Calculated properties

Compound & Space group & System & experiment & Functional & Remark & Cell volume per atom [Å^3/atom] \\
\hline
K$_{2}$AgSbBr$_{6}$ & Fm$\bar{3}$m, cubic & under an applied pressure of 3 GPa & - & r²SCAN & - & 31.4 \\
WRu$_{2}$Al & Fm$\bar{3}$m, cubic & - & - & r2SCAN+rVV10 & - & 14.1 \\
T′-Pr$_{2}$CuO$_{4}$ & I4/mmm, tetragonal & +2.4% isotropic strain within the (001) plane & unstrained Pr2CuO4 (I4/mmm): volume = 13.69 Å³/atom (diffraction) & PET-OMat-S (machine-learned potential) & - & 14.7 \\
Re3Co5 & Pmm2 & +2.4% biaxial strain in the (010) plane & - & PET-OMat-S (machine-learned potential) & - & 12.9 \\
PdNi$_{7}$Ge$_{4}$Si$_{4}$ & Pm, monoclinic & +2.25% isotropic strain within the (001) plane & - & PBE & - & 13.6 \\
HfO$_{2}$ & P4$_{2}$/nmc, tetragonal & +4.5% isotropic strain within the (001) plane & unstrained HfO2 (P21/c): volume = 11.53 Å³/atom (diffraction) & PBEsol & - & 11.6 \\
body-centered cubic Au & - & - & Au (Fm-3m): volume = 16.96 Å³/atom (diffraction) & LDA & doubtful & 16.6 \\
ZrMoO$_{2}$ & P$\bar{6}$, hexagonal & - & - & PBE & - & 12.1 \\
MgIr$_{2}$Ge & Fm$\bar{3}$m, cubic & - & - & PET-OMat-S (machine-learned potential) & - & 14.5 \\
In$_{3}$SbSe$_{3}$Te$_{3}$ & Pm, monoclinic & - & - & PBE+D3(BJ) & - & 27.8 \\
MgNd & P4/mmm, tetragonal & +2% isotropic strain within the (001) plane & unstrained MgNd (Pm-3m): volume = 28.76 Å³/atom (diffraction) & PET-OMat-S (machine-learned potential) & - & 29.9 \\
Li$_{2}$TaNbN$_{4}$ & C2/m, monoclinic & - & - & LDA & - & 10.0 \\